With PBEsol, we obtain for Ni5Fe2Pt3 (P4/mmm, tetragonal) (remark: doubtful: it includes the strain energy of another functional's geometry) a formation energy of 0.00 eV/atom. With PBE, we obtain for Hf3Si3N8 (P-6, hexagonal) (remark: doubtful: it includes the strain energy of another functional's geometry) a formation energy of -1.28 eV/atom. With PBEsol, we obtain for α-MoSi2 (6 GPa) (remark: without LO-TO splitting) a highest zone-center phonon frequency of 452 cm-1. Experimentally, MoSi2 (I4/mmm) at ambient pressure has a highest zone-centre phonon of 440 cm⁻¹ (Raman scattering). Calculations on Al7CoTi4 (Imm2, orthorhombic) (-4.5% (001) biaxial strain) with AM05 yield a volume of 14.0 Å³/atom. Calculations on Pt3Ir3Mn2B2 (P4mm, tetragonal) with MACE-MPA-0 (machine-learned potential) yield a lowest optical phonon at the zone centre (negative if imaginary) of 41.08 cm⁻¹. With r2SCAN, we obtain for YLaMgO4 (I4mm, tetragonal) (2 GPa) a calculated smallest direct gap of 3.314 eV. With r2SCAN+rVV10, we obtain for WReTe4 (P-6m2) (at 3 GPa) a volume of 24.4 Å³/atom. With PBE, we obtain for InSb a Vickers hardness (empirical estimate) of 2.959 GPa, a longitudinal speed of sound in a polycrystal of 3.429 km/s, a transverse speed of sound in a polycrystal of 1.897 km/s and an elastic Debye temperature of 190.5 K. When InSb (F-43m) is measured, the Knoop hardness is 223 kgf/mm² (zincblende, 300 K), the longitudinal speed of sound is 3.8 km/s, the transverse speed of sound is 1.91 km/s (293 K) and the Debye temperature is 200 K (zincblende, from elastic constants). With LDA, we obtain for ZnCd2MgTe4 (Cm, monoclinic) (under +3% shear between [100] and [010]) a mean electron effective mass of 0.09 m_e. With LAK, we obtain for InScLa2O6 (P21/c, monoclinic) a calculated smallest direct gap of 4.455 eV. With GW (G0W0 from PBE), we obtain for orthorhombic GeS (-2% uniaxial deformation along [010]) a calculated band gap of 1.37 eV. Experiment gives unstrained GeS (Pnma) a band gap of 1.6 eV. Calculations on Si5CGe4 (Imm2, orthorhombic) (+1.5% (001) biaxial strain) with GFN1-xTB (tight binding) yield an energy relative to the unstrained cell of 3.679 meV/atom and a mean in-plane stress, positive in tension of 1.915 GPa. Calculations on fluorite-type CoSi2 (Fm-3m, cubic) (+2.4% uniaxial deformation along [111]) with r2SCAN yield a volume of 12.8 Å³/atom. In the lab, unstrained CoSi2 (Fm-3m) shows a volume of 12.87 Å³/atom (diffraction). With PBE, we obtain for Ti2CaBaO6 (Imm2, orthorhombic) (remark: doubtful) a longest distance from Ti to its first shell of neighbours of 2.209 Å. With RPBE, we obtain for PtZr3S8 (R-3m, rhombohedral) a calculated smallest direct gap of 0.759 eV. With PBEsol, we obtain for NiYSi3 (Cmmm, orthorhombic) a formation energy of -0.78 eV/atom. With PBE, we obtain for NbTiSr2O6 (P4/mmm, tetragonal) (-2% (001) biaxial strain) a lattice constant a of 3.927 Å, a lattice constant c of 8.104 Å, a density of 5.475 g/cm³, a mean distance to the nearest neighbour of 2.128 Å, a shortest distance from Nb to its first shell of neighbours of 1.963 Å and a longest distance from Nb to its first shell of neighbours of 2.033 Å. Calculations on Rb2CuCoF6 (C2/m) with PBE+U yield a lattice constant a of 10.78 Å, a lattice constant b of 5.790 Å, a lattice constant c of 5.789 Å and a β of the conventional cell of 122.5 °. Calculations on Al2PSb (R3m, rhombohedral) with r2SCAN yield a calculated band gap of 0.75 eV. Calculations on Sn3Si7 (I-4m2, tetragonal) (+1.5% uniaxial deformation along [001]) with r2SCAN yield a density of states within about 0.2 eV of the Fermi level of 0.109 states/eV per atom, an energy relative to the unstrained cell of 1.619 meV/atom and a uniaxial stress, positive in tension of 1.489 GPa. Calculations on TiTaN2 (P-3m1) (at 15 GPa) with PBEsol yield a density of states within about 0.2 eV of the Fermi level of 0.519 states/eV per atom and a mean Fermi velocity of 3.704 10⁵ m/s. Calculations on In3Ga2N5 (Cm) (+1.5% uniaxial strain along [010]) with r2SCAN+D3(BJ) yield a calculated smallest direct gap of 0.547 eV. Calculations on LuGaAl2O6 (R3) with PBE yield a lowest optical phonon at the zone centre (negative if imaginary) of 141.9 cm⁻¹, a mean electronic relative permittivity of 3.914, a long-wavelength refractive index (mean over directions) of 1.978 and a birefringence (extraordinary less ordinary index) of -0.051. With SevenNet-l3i5 (machine-learned potential), we obtain for FeOsSb3As (Pm, monoclinic) (-1.5% uniaxial deformation along [010]) a volume of 19.5 Å³/atom. With PBEsol, we obtain for NbTa2N3 (Pmm2, orthorhombic) (+2% uniaxial deformation along [010]) a longest distance from Ta to its first shell of neighbours of 2.167 Å and a mean transverse strain of -0.504 %. Calculations on AlB3N4 (Amm2, orthorhombic) with rVV10 (remark: doubtful) yield a hole mass (harmonic mean over directions) of 1.331 m_e. With MS2, we obtain for Suzuki-type MgLi6Cl8 a volume of 17.7 Å³/atom. Calculations on TiZrHf2O8 (Pmm2, orthorhombic) (+1.5% uniaxial deformation along [100]) with PET-OMAD-S (machine-learned potential) yield an energy relative to the unstrained cell of 2.139 meV/atom and a uniaxial stress, positive in tension of 3.586 GPa. Calculations on NbBiSr2O6 (Pmm2, orthorhombic) with HSE06@PBE yield a calculated band gap of 2.78 eV. With MACE-MPA-0 (machine-learned potential), we obtain for rock-salt PbSe (Fm-3m) (-1% biaxial strain in the (111) plane) an energy relative to the unstrained cell of 1.139 meV/atom and a mean in-plane stress, positive in tension of -0.605 GPa. With PBEsol, we obtain for TaMoW2 (F-43m) (on the lattice of TaNbW2) a density of states within about 0.2 eV of the Fermi level of 0.435 states/eV per atom and a mean Fermi velocity of 7.394 10⁵ m/s. Calculations on SnGe6Pb (Pm, monoclinic) (+2% (100) biaxial strain) with MACE-MPA-0 (machine-learned potential) yield a volume of 27.6 Å³/atom.